{"formula": "rhombohedral Na₅LiO₆", "sg": "R32", "xc": "OFR2", "atomic volume [Å^3/atom]": 11.9}
{"formula": "orthorhombic Zr₂CoNi₂PdGe₃", "sg": "Amm2", "xc": "r²SCAN", "atomic volume [Å^3/atom]": 14.7}
{"formula": "monoclinic Li₃Lu₃Se₅S", "sg": "Cm", "xc": "r²SCAN", "atomic volume [Å^3/atom]": 21.7}
{"formula": "monoclinic AgSnGe₂Te₄", "sg": "P2/m", "xc": "PBEsol", "atomic volume [Å^3/atom]": 26.2}
{"formula": "tetragonal La₂Pt₂Mg", "sg": "P4/mbm", "xc": "PET-OMAD-S (machine-learned potential)", "atomic volume [Å^3/atom]": 24.2}
{"formula": "Nb2Fe", "sg": "I4/mmm", "xc": "MEAM (force field)", "atomic volume [Å^3/atom]": 15.7}
{"formula": "hexagonal SnO₂", "sg": "P6₂22", "xc": "MACE-MPA-0 (machine-learned potential)", "atomic volume [Å^3/atom]": 23.0, "experimental value": "SnO2 (P42/mnm): volume 11.91 Å³/atom (diffraction)"}
{"formula": "monoclinic CaMgY₂O₈", "sg": "Cm", "xc": "r²SCAN", "atomic volume [Å^3/atom]": 12.8}
{"formula": "tetragonal Cr₄Ga", "sg": "I4/m", "xc": "HSE06", "atomic volume [Å^3/atom]": 11.7}
{"formula": "tetragonal MgTl₂SiTe₄", "sg": "I-42m", "xc": "PET-OMAD-S (machine-learned potential)", "atomic volume [Å^3/atom]": 30.2}
{"formula": "monoclinic K₄TlInCl₆", "sg": "C2/m", "xc": "PBEsol", "atomic volume [Å^3/atom]": 30.7}
{"formula": "triclinic Ti₃Au₃Zn₃Al₂Ga", "sg": "P-1", "xc": "PET-OMAD-S (machine-learned potential)", "atomic volume [Å^3/atom]": 15.3}